With EV93, we obtain for NaMoTl₂F₆ (space group Fm3̄m) (+2% (111) biaxial strain) a maximum local spin moment of 2.608 μ_B.
Calculations on LaTi₂SnC (space group P4/mmm) with r2SCAN+SOC yield a maximum local spin moment of 1.014 μ_B and a largest orbital moment magnitude on any atom of 0.032 μ_B.
Calculations on NaDyS₂ (space group R3̄m) (+1% (112̄0) biaxial strain) with r2SCAN+SOC yield a maximum local spin moment of 4.759 μ_B and a largest orbital moment magnitude on any atom of 0.778 μ_B.
With r2SCAN meta-GGA, we obtain for CoSnCl₅F (space group P1) (pressurized to 2 GPa) a maximum local spin moment of 2.597 μ_B.
Calculations on Cs2KCuF6 (space group Fm-3m) (-0.8% biaxial strain in the (111) plane) with HSE06 hybrid DFT yield a maximum local spin moment of 1.302 μ_B, a strain-induced change in total energy of 0.431 meV per atom and an average in-plane normal stress (+ tensile, − compressive) of -0.478 GPa.
Calculations on Rb2MnCl4Br2 (space group I4/mmm) with rSCAN yield a maximum local spin moment of 3.129 μ_B.
With DFT (PBEsol), we obtain for FeAuF₆ (space group R3̄) (keeping the RuAuF₆ lattice) a maximum local spin moment of 3.450 μ_B.
Calculations on CoGa₂Se₄ (space group I4̄2m) (-0.75% (001) biaxial strain) with TASK yield a maximum local spin moment of 2.491 μ_B.
With DFT (PBEsol), we obtain for defect chalcopyrite manganese gallium selenide (-3.6% (001) biaxial strain) a maximum local spin moment of 4.137 μ_B, a strain-induced change in total energy of 9.812 meV per atom and an average in-plane normal stress (+ tensile, − compressive) of -1.927 GPa. Experiment gives unstrained MnGa2Se4 (I-4) an ordered moment of 4.8 μB (for Mn, neutron powder diffraction at 4.2 and 3 K).
Calculations on RbCrF6 (space group R-3) (-3.6% biaxial strain in the (0001) plane) with r2SCAN meta-GGA yield a maximum local spin moment of 0.908 μ_B and an average in-plane normal stress (+ tensile, − compressive) of -2.288 GPa.
With r2SCAN meta-GGA, we obtain for ZrMn2O6 (space group P-31m) (at 5 GPa) (remark: not the ground state) a maximum local spin moment of 2.591 μ_B.
With HSE06 hybrid DFT, we obtain for ZnFeSe₂ (space group P4̄m2) (remark: not the ground state) a maximum local spin moment of 3.566 μ_B.
With SCAN, we obtain for NaFeO₆Br (space group P312) (keeping the NaFeO₆I lattice) a maximum local spin moment of 1.723 μ_B.
With M08-SO, we obtain for CoBa2I6 (space group C2/m) a maximum local spin moment of 2.689 μ_B.
Calculations on V2CdCl6 (space group C2/m) with DFT-LDA (remark: not the ground state) yield a maximum local spin moment of 2.580 μ_B.
Calculations on NiSnF₆ (space group R3̄) with r2SCAN+rVV10 yield a maximum local spin moment of 1.770 μ_B.
Calculations on perovskite gadolinium scandate ([001] axis strained uniaxially by -2%) with HSE06 hybrid DFT yield a maximum local spin moment of 6.926 μ_B, a strain-induced change in total energy of 3.591 meV per atom and an axial stress under uniaxial loading (tensile positive) of -4.514 GPa.
Calculations on NiZrO₃ (space group R3̄) (+1% (101̄0) biaxial strain) with r2SCAN meta-GGA yield a maximum local spin moment of 1.690 μ_B, a strain-induced change in total energy of 1.676 meV per atom and an average in-plane normal stress (+ tensile, − compressive) of 2.353 GPa.
Calculations on MnNiPdO₆ (space group P312) with r2SCAN+rVV10+SOC yield a maximum local spin moment of 2.827 μ_B and a largest orbital moment magnitude on any atom of 0.017 μ_B.
Calculations on AgMnO₂ (space group C2/m) with HSE06 hybrid DFT (remark: not the ground state) yield a maximum local spin moment of 3.519 μ_B.
Calculations on Mg₂NiO₃ (space group Immm) with HSE06 hybrid DFT yield a maximum local spin moment of 1.717 μ_B.
Calculations on BaCu₃O₄ (space group Cmmm) with sX-LDA (remark: doubtful) yield a maximum local spin moment of 0.778 μ_B.
With r2SCAN+SOC, we obtain for Ba₂LaRuO₆ (space group P1̄) (remark: not the ground state) a maximum local spin moment of 2.093 μ_B and a largest orbital moment magnitude on any atom of 0.022 μ_B. Measurements on it find an ordered moment of 1.96 μB (powder, for Ru, neutron diffraction).
Calculations on CdNiC2O6 (space group R-3) (+2% biaxial strain in the (0001) plane) with HSE06 hybrid DFT yield a maximum local spin moment of 1.785 μ_B, a strain-induced change in total energy of 6.059 meV per atom and an average in-plane normal stress (+ tensile, − compressive) of 4.686 GPa.
With PBEsol+SOC, we obtain for SrNi (space group P6₃/mmc) (keeping the BaNi lattice) a maximum local spin moment of 0.124 μ_B and a largest orbital moment magnitude on any atom of 0.037 μ_B.
With PBEsol+SOC, we obtain for NaIrF₆ (space group R3̄) a maximum local spin moment of 0.734 μ_B and a largest orbital moment magnitude on any atom of 0.289 μ_B.
With HSE06 hybrid DFT, we obtain for FeTaF₆ (space group Fm3̄m) ([001] axis strained uniaxially by -1%) a maximum local spin moment of 3.729 μ_B.
Calculations on CsOsF₆ (cesium hexafluoroosmate(V)) (space group R3̄m) with r2SCAN+D3(BJ) yield a maximum local spin moment of 1.673 μ_B.
Calculations on PdNiF₆ (space group R3̄) with r2SCANh yield a maximum local spin moment of 1.781 μ_B.
With r2SCAN meta-GGA, we obtain for Ti₅Ag₃ (space group P4̄m2) (remark: doubtful) a maximum local spin moment of 1.210 μ_B.
Calculations on Mn₃ZnS₂Te₂ (space group R3m) with r2SCAN meta-GGA (remark: not the ground state) yield a maximum local spin moment of 4.521 μ_B.
Calculations on Cu₂NiSiS₃Te (space group Cm) with HSE06 hybrid DFT yield a maximum local spin moment of 1.527 μ_B.